crystal  symmetry  case  measured  theory  result
Zr2Sn3Se10  C2/m  -  -  r2SCAN+D3(BJ)  volume 26.2 Å³/atom
monoclinic Ge3Si2C  Cm  -  -  DFT-r2SCAN  volume 17.6 Å³/atom
monoclinic C18H10I2N2O4  P21/c  -  -  rVV10  density 2.347 g/cm³; mean distance to the nearest neighbour 1.230 Å; lattice constant a 10.89 Å; lattice constant b 4.736 Å; lattice constant c 16.64 Å; β of the conventional cell 109.3 °
rhombohedral NbAu4  R-3m  -  -  DFT-PBEsol  density of states within about 0.2 eV of the Fermi level 0.489 states/eV per atom
parawollastonite-type CdSiO3  -  +1% uniaxial strain along [010]  unstrained CdSiO3 (P21/c): volume = 12.62 Å³/atom (293 K, diffraction)  PET-OMat-S+D3(BJ) (machine-learned potential)  volume 13.0 Å³/atom
monoclinic Ba2LaRhO6  C2/m  -  -  DFT-PBEsol  formation energy -2.38 eV/atom
Rb3CoH6  Fm-3m  +1.2% biaxial strain in the (111) plane  -  B1WC  computed smallest direct gap 3.853 eV; median energy of the optical transitions 8.777 eV
monoclinic Y2O3  C2/m  +4.5% biaxial strain in the (010) plane, other dimensions held  unstrained Y2O3 (cubic, Ia-3): band gap = 5.6 eV  GW (G0W0@HSE06)  computed band gap 5.89 eV
orthorhombic Ag2BiAsSe4  Imma  at 3 GPa  -  DFT (LDA)  density of states within about 0.4 eV of the Fermi level 0.163 states/eV per atom
monoclinic In5Br4I  C2/m  +3.6% shear strain between [001] and [010]  -  DFT-r2SCAN  mean distance to the nearest neighbour 3.214 Å; shortest distance from I to its first shell of neighbours 3.443 Å; longest distance from I to its first shell of neighbours 3.546 Å
He  P63/mmc  at 1.5 GPa  -  r2SCAN+D3(BJ)  volume 10.8 Å³/atom
trigonal CaIrRhO6  P-31m  -  -  DFT-HSE06  computed band gap 0.00 eV
triclinic C4Br4S3  P-1  +1.5% biaxial strain in the (010) plane  -  rVV10  energy relative to the unstrained cell 0.608 meV/atom; mean in-plane stress, positive in tension 0.265 GPa
rhombohedral MgSc2S4  R-3m  +3.6% shear strain between [11-20] and [1-100]  unstrained MgSc2S4 (Fd-3m): band gap = 3.0 eV (powder, 300 K, optical)  HSE06+D3(BJ)  computed band gap 2.65 eV
orthorhombic CSe2  Cmce  at 0.5 GPa  -  HSE06+D3  computed band gap 2.88 eV
Sn3ZrO  Pm-3m  -  -  vdW-DF2  volume 23.9 Å³/atom